1. RbCaAs [P4/nmm]: HSE density 3.142 g/cm3, mean nearest-neighbour distance 3.153 angstrom, lattice parameter along the a axis 5.158 angstrom, c lattice constant 7.965 angstrom, ⟨d⟩ from the As site to its 4 NNs 2.971 angstrom
2. In2GaGe3 [Pm]: GGA-PBEsol density 6.903 g/cm3, mean nearest-neighbour distance 2.839 angstrom, mean separation ⟨d⟩ between gallium and its 13 closest neighbors 3.154 angstrom, mean separation ⟨d⟩ between germanium and its 13 closest neighbors 3.160 angstrom
3. rhombohedral Pb3HgSe3Te [R3m, rhombohedral], pressurized to 4 GPa: r²SCAN density 9.399 g/cm3, mean nearest-neighbour distance 2.822 angstrom, minimum first-shell distance around Pb 2.992 angstrom, longest Pb–neighbour distance in the first coordination sphere 3.372 angstrom, volume change -19.01 %
4. cubic Co2LiGe [Fm-3m, cubic]: GGA-PBEsol density 7.767 g/cm3, mean nearest-neighbour distance 2.393 angstrom, lattice parameter along the a axis 5.527 angstrom, ⟨d⟩ from the Co site to its 8 NNs 2.393 angstrom; vs observed: a = 5.673 Å (diffraction)
5. NiAg [R-3m]: r²SCAN density 9.857 g/cm3, mean nearest-neighbour distance 2.552 angstrom, lattice parameter along the a axis 2.723 angstrom, c lattice constant 26.22 angstrom, ⟨d⟩ from the Ag site to its 12 NNs 2.782 angstrom
6. W2O2I3Br5 [P1]: r2SCAN+rVV10 density 5.776 g/cm3, mean nearest-neighbour distance 2.292 angstrom, lattice parameter along the a axis 6.896 angstrom, unit-cell parameter b 6.955 angstrom, c lattice constant 7.638 angstrom, mean nearest-neighbor distance d_NN(Br) 2.469 angstrom
7. monoclinic Au2ScLuO6 [P2/m, monoclinic]: r²SCAN density 8.775 g/cm3, mean nearest-neighbour distance 2.023 angstrom, lattice parameter along the a axis 6.458 angstrom, unit-cell parameter b 3.228 angstrom, c lattice constant 6.603 angstrom, angle β between the conventional lattice vectors a and c 102.6 °
8. trigonal Mn2SrCl6 [P-31m, trigonal]: r²SCAN density 2.933 g/cm3, mean nearest-neighbour distance 2.576 angstrom, lattice parameter along the a axis 6.528 angstrom, c lattice constant 6.293 angstrom, ⟨d⟩ from the Cl site to its 2 NNs 2.533 angstrom
9. hexagonal Al3CoSc3Si2 [P-62m, hexagonal]: r²SCAN density 3.720 g/cm3, mean nearest-neighbour distance 2.574 angstrom, lattice parameter along the a axis 6.562 angstrom, c lattice constant 3.961 angstrom, ⟨d⟩ from the Si site to its 9 NNs 2.730 angstrom
10. cubic potassium hexafluorotantalate [Fm-3m, cubic]: HSE density 2.905 g/cm3, mean nearest-neighbour distance 2.002 angstrom, lattice parameter along the a axis 9.141 angstrom, ⟨d⟩ from the K site to its 6 NNs 2.663 angstrom
11. tetragonal AuMgP [P4/nmm, tetragonal]: r²SCAN density 7.838 g/cm3, mean nearest-neighbour distance 2.607 angstrom, lattice parameter along the a axis 4.070 angstrom, c lattice constant 6.453 angstrom, ⟨d⟩ from the Au site to its 12 NNs 2.840 angstrom
12. zinc-blende InP [F-43m], +2.4% uniaxial strain along [110]: r²SCAN density 4.651 g/cm3, mean nearest-neighbour distance 2.559 angstrom, minimum first-shell distance around In 2.559 angstrom, longest In–neighbour distance in the first coordination sphere 2.575 angstrom, average transverse strain -0.665 %; vs observed: unstrained InP (F-43m): density = 4.787 g/cm³ (300 K)
13. AlAsSiS [P3m1]: r2SCAN+D3(BJ) density 3.001 g/cm3, mean nearest-neighbour distance 2.340 angstrom, lattice parameter along the a axis 3.633 angstrom, c lattice constant 7.845 angstrom, ⟨d⟩ from the As site to its 3 NNs 2.367 angstrom
14. tetragonal InCu2Mg3 [P4/mmm, tetragonal], +1.5% (001) biaxial strain: r²SCAN density 4.927 g/cm3, mean nearest-neighbour distance 2.778 angstrom, minimum first-shell distance around In 3.145 angstrom
15. trigonal AlSbSiS [P3m1, trigonal]: r2SCAN+D3(BJ) density 3.414 g/cm3, mean nearest-neighbour distance 2.422 angstrom, lattice parameter along the a axis 3.812 angstrom, c lattice constant 8.072 angstrom, ⟨d⟩ from the Sb site to its 3 NNs 2.546 angstrom
16. α-zirconium: GGA-PBEsol density 6.744 g/cm3, mean nearest-neighbour distance 3.151 angstrom, lattice parameter along the a axis 3.184 angstrom, c lattice constant 5.118 angstrom, mean separation ⟨d⟩ between zirconium and its 12 closest neighbors 3.167 angstrom; vs observed: density = 6.52 g/cm³ (hexagonal, single crystal, 298 K), a = 3.231, c = 5.148 Å (α (hexagonal), 293 K)
17. tetragonal Sn2Hf [I4/mmm, tetragonal]: r²SCAN density 10.20 g/cm3, mean nearest-neighbour distance 3.074 angstrom, lattice parameter along the a axis 3.740 angstrom, c lattice constant 9.679 angstrom, ⟨d⟩ from the Hf site to its 10 NNs 3.114 angstrom
18. In3AlP2As2 [R3m]: r²SCAN density 4.718 g/cm3, mean nearest-neighbour distance 2.513 angstrom, lattice parameter along the a axis 4.171 angstrom, c lattice constant 40.88 angstrom, ⟨d⟩ from the In site to its 4 NNs 2.580 angstrom
19. orthorhombic PdSe2F [C222_1, orthorhombic]: r²SCAN density 6.170 g/cm3, mean nearest-neighbour distance 2.230 angstrom, lattice parameter along the a axis 6.557 angstrom, unit-cell parameter b 7.822 angstrom, c lattice constant 5.947 angstrom, average distance from the Se site to its first coordination shell 2.263 angstrom
20. cubic magnesium telluride [F-43m, cubic], -0.8% (001) biaxial strain: r²SCAN density 3.763 g/cm3, mean nearest-neighbour distance 2.792 angstrom, minimum first-shell distance around Te 2.792 angstrom, longest Te–neighbour distance in the first coordination sphere 2.792 angstrom, lattice strain Δd/d_0 of the (001) planes 1.048 %; vs observed: unstrained MgTe (wurtzite, P63mc): density = 3.85 g/cm³
21. B2 GaCo [Pm-3m, cubic]: r²SCAN density 9.287 g/cm3, mean nearest-neighbour distance 2.463 angstrom, lattice parameter along the a axis 2.844 angstrom, ⟨d⟩ from the Co site to its 8 NNs 2.463 angstrom; vs observed: a = 2.878 Å (diffraction)
22. orthorhombic TaAg3Se2Te2 [Cmm2, orthorhombic]: r²SCAN density 6.016 g/cm3, mean nearest-neighbour distance 2.587 angstrom, lattice parameter along the a axis 8.689 angstrom, unit-cell parameter b 9.225 angstrom, c lattice constant 6.321 angstrom, ⟨d⟩ from the Ag site to its 6 NNs 2.853 angstrom
23. trigonal AlRb2F6 [P-3m1, trigonal]: GGA-PBEsol density 3.705 g/cm3, mean nearest-neighbour distance 2.060 angstrom, lattice parameter along the a axis 5.815 angstrom, c lattice constant 4.773 angstrom, ⟨d⟩ from the Rb site to its 12 NNs 2.985 angstrom
24. monoclinic Pt2AgSi [C2/m, monoclinic]: GGA-PBEsol density 14.40 g/cm3, mean nearest-neighbour distance 2.430 angstrom, lattice parameter along the a axis 7.814 angstrom, unit-cell parameter b 7.742 angstrom, c lattice constant 5.450 angstrom, angle β between the conventional lattice vectors a and c 132.6 °
25. cubic La2BaO4 [Fd-3m, cubic]: r²SCAN density 5.510 g/cm3, mean nearest-neighbour distance 2.471 angstrom, lattice parameter along the a axis 10.49 angstrom, ⟨d⟩ from the La site to its 6 NNs 2.450 angstrom
26. cubic InCuLaSr [F-43m, cubic]: r²SCAN density 5.785 g/cm3, mean nearest-neighbour distance 3.354 angstrom, lattice parameter along the a axis 7.747 angstrom, ⟨d⟩ from the Cu site to its 8 NNs 3.354 angstrom
27. tetragonal Ga7PAs6 [I-4m2, tetragonal]: r²SCAN density 5.135 g/cm3, mean nearest-neighbour distance 2.436 angstrom, lattice parameter along the a axis 3.988 angstrom, c lattice constant 39.39 angstrom, ⟨d⟩ from the As site to its 4 NNs 2.448 angstrom
28. rhombohedral CdNSe3 [R-3, rhombohedral]: r2SCAN+D3(BJ) density 5.747 g/cm3, mean nearest-neighbour distance 2.035 angstrom, lattice parameter along the a axis 6.087 angstrom, c lattice constant 19.63 angstrom, ⟨d⟩ from the N site to its 4 NNs 2.164 angstrom
29. orthorhombic SnInNi [Ima2, orthorhombic]: r²SCAN density 8.788 g/cm3, mean nearest-neighbour distance 2.720 angstrom, mean separation ⟨d⟩ between indium and its 15 closest neighbors 3.160 angstrom, mean separation ⟨d⟩ between tin and its 15 closest neighbors 3.160 angstrom
30. orthorhombic ordered CdSe0.75Te0.25 [Cmmm, orthorhombic]: r²SCAN density 6.960 g/cm3, mean nearest-neighbour distance 2.861 angstrom, lattice parameter along the a axis 8.207 angstrom, unit-cell parameter b 11.55 angstrom, c lattice constant 4.099 angstrom, ⟨d⟩ from the Cd site to its 6 NNs 2.896 angstrom
31. rhombohedral ZnHg2MgTe4 [R3m, rhombohedral]: r²SCAN density 6.239 g/cm3, mean nearest-neighbour distance 2.756 angstrom, lattice parameter along the a axis 4.552 angstrom, c lattice constant 44.55 angstrom, ⟨d⟩ from the Mg site to its 4 NNs 2.789 angstrom
32. Ca2CuNiGe2 [P-4m2]: r²SCAN density 4.949 g/cm3, mean nearest-neighbour distance 2.628 angstrom, lattice parameter along the a axis 4.206 angstrom, c lattice constant 6.593 angstrom, ⟨d⟩ from the Cu site to its 4 NNs 2.451 angstrom